* SnGe3Se4 (space group Pm), -3.6% uniaxial strain along [010]: rev-vdW-DF2 reciprocal of the direction-averaged inverse hole effective mass 0.332 m0, energy difference ΔE with respect to the unstrained lattice 5.322 meV atom⁻¹, stress along the uniaxial loading direction (positive for tension) -1.926 GPa
* RuNiAl2 (space group P4/mmm), -3% biaxial strain in the (001) plane: PET-OMat-S (machine-learned potential) energy difference ΔE with respect to the unstrained lattice 21.79 meV atom⁻¹, ⟨σ$_∥$⟩ (tension positive) -9.143 GPa
* orthorhombic AuHgGe$_8$ (space group No. 21): r2SCAN meta-GGA (remark: doubtful: it includes the strain energy of another functional's geometry) enthalpy of formation 0.37 eV/atom
* Ga3AlP3As (space group Cm), +3% biaxial strain in the (010) plane, other dimensions held: DFT (PBE) reciprocal of the direction-averaged inverse hole effective mass 0.145 m0, energy difference ΔE with respect to the unstrained lattice 21.20 meV atom⁻¹, ⟨σ$_∥$⟩ (tension positive) 4.854 GPa
* trigonal Cd$_2$Hg$_2$S$_3$Te (space group No. 156): MACE-MPA-0 (machine-learned potential) atomic volume 29.3 A^3/atom
* monoclinic Cd$_6$S$_2$SeTe$_3$ (space group No. 8), (001) biaxial strain, ε = -1%: Stillinger-Weber (force field) atomic volume 29.3 A^3/atom
* rhombohedral FePd (iron palladium) (space group No. 166): DFT (PBE) unit-cell parameter a 2.722 Å, c-axis length 13.05 Å, crystal density 9.652 g/cc, average nearest-neighbor distance 2.684 Å
* rhombohedral Li$_4$NCl (space group No. 166): DFT (PBEsol) unit-cell parameter a 3.612 Å, c-axis length 19.63 Å, crystal density 1.734 g/cc, average nearest-neighbor distance 2.067 Å; vs experimental value: a = 3.662, c = 19.772 Å (powder)
* trigonal In$_3$GaSe$_3$S (space group No. 156), (0001) biaxial strain, ε = -2.4%: DFT-LDA calculated energy gap 0.68 eV
* orthorhombic ordered Ge$_{0.5}$Si$_{0.5}$O$_2$ (space group No. 65), in the SnSiO$_4$ lattice: DFT (PBEsol) (remark: doubtful) average high-frequency dielectric constant 4.658
* tetragonal Co$_3$Au$_5$ (space group No. 99): r2SCAN meta-GGA (remark: doubtful: it includes the strain energy of another functional's geometry) enthalpy of formation 0.10 eV/atom
* tetragonal BaCdAsF (space group No. 129), uniaxial strain ε = +3% along [001]: r2SCAN meta-GGA atomic volume 24.0 A^3/atom
* LiMo3Te6 (space group P-3m1): PBE+D3(BJ) enthalpy of formation -0.16 eV/atom
* rhombohedral ordered Zr$_{1.5}$Hf$_{1.5}$N$_4$ (space group No. 166): PET-OMat-S (machine-learned potential) (remark: without LO-TO splitting) highest-frequency Γ mode without LO–TO splitting 773 cm-1
* orthorhombic MnVO$_4$ (space group No. 31): r2SCAN meta-GGA density of states within about 0.4 eV of the Fermi energy 0.228 states/eV per atom, spin polarization near the Fermi level 99.86 %, largest local spin magnetic moment μ$_{spin}$ 2.930 μB
* CsCl-type AgLa, (001) biaxial strain, ε = +2%: DFT (PBEsol) lowest zone-center optical phonon frequency (negative if imaginary) 100.5 cm-1